First-principles data

When 3C-SiC is calculated with optB88-vdW, the V/N is 10.5 Å³ per atom. As measured, SiC (F-43m) has a volume of 10.35 Å³/atom (diffraction).